Simulation summary

Formula & Space group & Case & experiment & Method & Remark & Result \\
\hline
Cs2KMoBrF5 & I4mm & - & - & DFT (PBEsol) & without LO-TO splitting & maximum zone-center phonon frequency (no LO-TO splitting) 477 cm⁻¹ \\
Sc4HfTiIn6 & I4/mmm & +2.25% biaxial strain in the (001) plane & - & LDA+SOC & - & N(E) within ~0.4 eV of E$_F$ 0.940 states/eV per atom; maximum spin magnetic moment on a single atom 0.008 Bohr magnetons \\
LaLuAg$_2$Cu$_2$Zn$_6$ & Imm2 & - & - & r2SCAN+SOC & - & calculated VBM–CBM gap 0.00 eV \\
InAl$_5$N$_4$P$_2$ & R3 & - & - & hybrid DFT (HSE06) & - & electron effective mass m* 0.27 m_e \\
Hf$_3$S$_3$SeTe$_2$ & P31m & strained +1.12% in shear between [11$\bar{2}$0] and [0001] & - & rVV10 & - & strain energy per atom 0.096 meV atom⁻¹; shear component of the stress tensor 0.103 GPa \\
TiNiSi & P6$_3$mc & - & - & DFT (PBEsol) & - & basal-plane ρλ 41.11 10⁻¹⁶ Ω m²; ρ$_{0λ}$ along c 46.00 10⁻¹⁶ Ω m²; Poisson's ratio from the Hill-averaged bulk and shear moduli 0.249; longitudinal wave velocity of the polycrystalline aggregate 7.451 km s⁻¹; speed of sound (shear waves, polycrystal) 4.309 km s⁻¹; Debye characteristic temperature from elastic data 604.7 K \\
Sn3S5Se & P31m & +0.75% biaxial strain in the (0001) plane & - & PET-OMAD-S+D3(BJ) (machine-learned potential) & - & average volume per atom 21.6 Å3/atom \\
MgLu$_3$O & Pmmm & - & - & DFT (PBEsol) & - & heat of formation -1.12 eV atom⁻¹ \\
GeS2 & I-42d & at 4 GPa & GeS2 (I-42d) at ambient pressure: volume 22.88 Å³/atom (diffraction) & DFT (LDA) & - & average volume per atom 19.5 Å3/atom \\
LaN (lanthanum nitride) & I$\bar{4}$3m & - & LaN (cubic, Fm-3m): formation enthalpy -299.2 kJ/mol (298 K) & DFT (PBEsol) & - & heat of formation -1.13 eV atom⁻¹ \\
Cd$_3$HgZn$_2$TeSe$_5$ & Cm & - & - & PET-OMat-S (machine-learned potential) & - & average volume per atom 28.9 Å3/atom \\
ZnNiSb & F$\bar{4}$3m & - & - & DFT (LDA) & - & N(E) within ~0.2 eV of E$_F$ 0.366 states/eV per atom; mean Fermi speed 8.640 10⁵ m/s \\
KSnHI2 & P21/m & - & - & DD-RSH-CAM & - & calculated smallest valence-to-conduction band gap at the same k-point 3.606 eV \\
SnReS$_3$Se & P3m1 & - & - & HSE06+D3(BJ) & without LO-TO splitting & maximum zone-center phonon frequency (no LO-TO splitting) 403 cm⁻¹ \\
AlB$_2$P$_2$As & I$\bar{4}$m2 & +1.5% (100) biaxial strain & - & r2SCAN+D4 & - & strain energy per atom 6.468 meV atom⁻¹; ⟨σ$_∥$⟩ (tension positive) 4.590 GPa \\
ordered Cd$_{0.25}$Hg$_{0.75}$Se & R3m & at p = 0.5 GPa & - & DFT (LDA) & without LO-TO splitting & maximum zone-center phonon frequency (no LO-TO splitting) 195 cm⁻¹ \\
AuInSn & F$\bar{4}$3m & - & - & DFT (LDA) & - & frequency of the lowest Γ-point optical mode (negative values denote imaginary frequencies) 118.9 cm⁻¹ \\
In$_2$Ga$_2$AlAs$_5$ & R3m & - & - & hybrid DFT (HSE06) & - & calculated smallest valence-to-conduction band gap at the same k-point 0.734 eV \\
PdCu & C2/m & keeping the PdAu lattice & - & DFT (PBEsol) & - & frequency of the lowest Γ-point optical mode (negative values denote imaginary frequencies) 70.66 cm⁻¹ \\
Mo$_6$AgNi & Pm$\bar{3}$ & - & - & hybrid DFT (HSE06) & - & VRH shear modulus G 91.84 GPa; E$_{Hill}$ 245.6 GPa; elastic constant C$_{11}$ 475.7 GPa; elastic constant C$_{12}$ 138.5 GPa; elastic constant C$_{44}$ 59.67 GPa; Poisson's ratio from the Hill-averaged bulk and shear moduli 0.337 \\
PdAu2Zn2 & R-3m & at 1.5 GPa & - & hybrid DFT (HSE06) & - & frequency of the lowest Γ-point optical mode (negative values denote imaginary frequencies) 95.28 cm⁻¹ \\
B$_2$PAs & I$\bar{4}$2d & +0.8% (100) biaxial strain & - & DFT (PBEsol) & - & calculated VBM–CBM gap 0.98 eV \\
Cs$_3$KMoWO$_8$ & P3m1 & - & - & DFT (PBEsol) & - & heat of formation -2.20 eV atom⁻¹ \\
T′-lanthanum cuprate & - & -1.5% (100) biaxial strain & unstrained La2CuO4 (Cmce): volume 13.58 Å³/atom (diffraction) & DFT (LDA) & - & average volume per atom 13.6 Å3/atom \\
β-tin & - & uniaxial strain ∥ [001]: +1%, transverse dimensions constant & unstrained Sn (β-Sn, I41/amd): highest zone-centre phonon 132.5 cm⁻¹ (Γ5 mode, neutron scattering) & hybrid DFT (HSE06) & without LO-TO splitting & maximum zone-center phonon frequency (no LO-TO splitting) 126 cm⁻¹ \\
BiGaO3 & R-3 & - & - & rVV10 & doubtful: it relaxed to a cell whose proportions differ from the given one's by over 8% & average volume per atom 14.6 Å3/atom \\
PbCd$_3$Se$_4$ & I$\bar{4}$2m & - & - & DSH & - & calculated VBM–CBM gap 2.12 eV \\
HfScZnGa & F$\bar{4}$3m & - & - & PET-OMAD-S (machine-learned potential) & - & elastic constant C$_{44}$ 76.37 GPa; Poisson's ratio from the Hill-averaged bulk and shear moduli 0.315 \\
W$_2$NiAl$_3$ & R$\bar{3}$m & uniaxial strain ∥ [0001]: -4.5% & - & CHGNet 0.3.0 (machine-learned potential) & - & frequency of the lowest Γ-point optical mode (negative values denote imaginary frequencies) -69.33 cm⁻¹ \\
Ga3Sb3Te4Se2 & P-1 & - & - & DFT (r2SCAN) & without LO-TO splitting & maximum zone-center phonon frequency (no LO-TO splitting) 142 cm⁻¹ \\
HfMo$_2$C$_2$N & P3m1 & - & - & TPSS & doubtful: it includes the strain energy of another functional's geometry & heat of formation -0.50 eV atom⁻¹ \\
H$_2$As$_2$ZrO$_6$ & P$\bar{3}$m1 & - & - & DFT (LDA) & - & average volume per atom 12.8 Å3/atom \\